## zinc-blende InN
DFT-HSE06 results
calculated band gap: 0.52 eV
experimental value: band gap = 0.61 eV (zincblende, direct)

## SnSiO₄ (I4₁md, no. 109), +2.4% biaxial strain in the (001) plane
DFT-r2SCAN results
cell volume per atom: 10.3 Å3/atom

## Ga3P2N (Cc), +3% uniaxial strain along [100], other dimensions held
HSE06@PBE results
calculated band gap: 1.66 eV

## IrCaSi₃ (I4mm, no. 107)
DFT (LDA) results
calculated band gap: 0.00 eV
experimental value: band gap = 0 eV (a metal, no gap)

## GeSiO4 (C2), +0.75% biaxial strain in the (001) plane
DFT-PBEsol results
CBM effective mass: 0.65 m_e

## NbPtNi (Imm2)
DFT-PBE results
formation energy per atom: -0.50 eV per atom

## vacancy-ordered double perovskite Cs2SnBr6 (Fm-3m)
DFT-PBEsol results
cell volume per atom: 35.1 Å3/atom

## Rh5B4 (P63/mmc), at 6 GPa
DFT-PBEsol results
ΔV/V_0: -2.058 %

## TaTi3Si4 (Pmmm), +1.6% biaxial strain in the (001) plane
DFT-PBE results
cell volume per atom: 15.3 Å3/atom

## Cs2SrSiO4 (P-3m1)
PW91 results
DOS within ~0.2 eV of E_F: 0.531 states/eV per atom

## ZnSO₄ (F-43m, no. 216)
DFT (LDA) results
cell volume per atom: 19.2 Å3/atom
experimental value: ZnSO4 (Pnma): volume = 11.55 Å³/atom (diffraction)

## FeYGe₂O₇ (C2/m, no. 12)
PBE+U results
cell volume per atom: 12.8 Å3/atom
experimental value: FeYGe2O7 (P21/m): volume = 12.26 Å³/atom (diffraction)

## Ti₂Si₃C₅ (R3m, no. 160), +2.4% biaxial strain in the (0001) plane
DFT-PBEsol results
hole effective mass m_h* harmonically averaged over directions: 2.187 m_e
strain energy: 16.26 meV/atom
mean in-plane stress (negative in compression): 9.292 GPa

## SbBP2 (P-4m2)
DFT-r2SCAN results
remark: doubtful: it includes the strain energy of another functional's geometry
formation energy per atom: 0.20 eV per atom

## BiPtY (F-43m, no. 216), -4.5% biaxial strain in the (111) plane
DFT-HSE06 results
calculated band gap: 0.00 eV

## InSb-I
DFT (LDA) results
remark: doubtful
G_Hill: 21.19 GPa
Young's modulus E in the Hill approximation: 55.12 GPa
elastic stiffness c11: 65.36 GPa
elastic stiffness c12: 36.45 GPa
elastic stiffness c44: 27.38 GPa
Poisson's ratio (Hill): 0.301
experimental value: shear modulus = 24.2 GPa (zincblende, isotropic polycrystal average), Young's modulus = 61.9 GPa (zincblende, isotropic polycrystal average), C11 = 67.2 GPa (single crystal, 298 K, adiabatic), C12 = 36.45 GPa (300 K, ultrasound), C44 = 30.2 GPa (cubic, single crystal, 298 K), Poisson's ratio = 0.298 (isotropic average of measured elastic constants)

## AuH₄CoO₄ (P-1, no. 2)
optB86b-vdW results
largest atomic spin magnetic moment: 1.502 Bohr magnetons

## NbSbBr (P3m1, no. 156), -1% biaxial strain in the (0001) plane
PBE+D3(BJ) results
unit cell dimension a: 3.211 Å
cell length c: 7.629 Å
ρ: 7.181 g cm⁻³
average nearest-neighbor distance: 2.740 Å
minimum first-shell coordination distance d_min of Sb: 2.966 Å
longest Sb–X distance (X = first-shell neighbor): 3.211 Å

## MgFeO2 (C2/m)
DFT-r2SCAN results
remark: not the ground state
ρ: 4.886 g cm⁻³
average nearest-neighbor distance: 2.081 Å
unit cell dimension a: 5.208 Å
unit cell dimension b: 2.937 Å
cell length c: 5.230 Å
β angle of the conventional unit cell: 107.7 degrees

## Sc3AlN4 (P4/mmm), -1.2% uniaxial strain along [110]
DFT-PBEsol results
remark: doubtful
min. optical phonon freq. at Γ (imag. as negative): -142.3 cm⁻¹

## infinite-layer FeSrO₂
DFT-PBE results
DOS within ~0.2 eV of E_F: 0.502 states/eV per atom
⟨v_F⟩: 3.198 10⁵ m/s
spin polarisation near the Fermi level: -69.18 %
largest atomic spin magnetic moment: 2.879 Bohr magnetons
experimental value: ordered moment = 3.6 μB (for Fe, at 10 K, by neutron diffraction, on a powder)

## Al₂Ga₄N₃Sb₃ (Cm, no. 8)
DFT-PBEsol results
formation energy per atom: -0.20 eV per atom

## Zr₂CN (P4/mmm, no. 123)
DFT (LDA) results
remark: doubtful: it includes the strain energy of another functional's geometry
total-energy difference E − E(ordered R-3m): -4.598 meV/atom

## Ga₂BP₃ (P3m1, no. 156)
DFT-r2SCAN results
bulk elastic modulus: 104 GPa

## CuCrMnO4 (Imma)
PBE+U results
unit cell dimension a: 6.030 Å
unit cell dimension b: 6.050 Å
cell length c: 8.498 Å

## Bi₂Mg₂Ca (P-3m1, no. 164)
DFT-PBEsol results
formation energy per atom: -0.57 eV per atom

## SnTeSeO8 (P3m1), on the lattice of SnMoTeO8
HSE06@PBE results
calculated E_g^dir: 2.294 eV

## In₂Sc₂YN₅ (R3m, no. 160), +3% biaxial strain in the (0001) plane, other dimensions held
PET-MAD-S 1.6 (machine-learned potential) results
strain energy: 30.20 meV/atom
mean in-plane stress (negative in compression): 12.24 GPa

## NiAs-type MoN (P6₃/mmc, no. 194)
PET-OMAD-S (machine-learned potential) results
cell volume per atom: 9.8 Å3/atom
experimental value: MoN (P63mc): volume = 10.01 Å³/atom (diffraction)

## Sn₂NiCuAg₄ (Pm, no. 6)
DFT-PBEsol results
unit cell dimension a: 4.955 Å
unit cell dimension b: 4.547 Å
cell length c: 5.856 Å
ρ: 9.958 g cm⁻³
average nearest-neighbor distance: 2.771 Å
β angle of the conventional unit cell: 90.62 degrees

## CdSi2 (R-3m)
DFT-PBE results
DOS within ~0.2 eV of E_F: 0.280 states/eV per atom
⟨v_F⟩: 11.28 10⁵ m/s

## TaNb2VO10 (Pm)
PET-OMAD-S (machine-learned potential) results
min. optical phonon freq. at Γ (imag. as negative): -591.9 cm⁻¹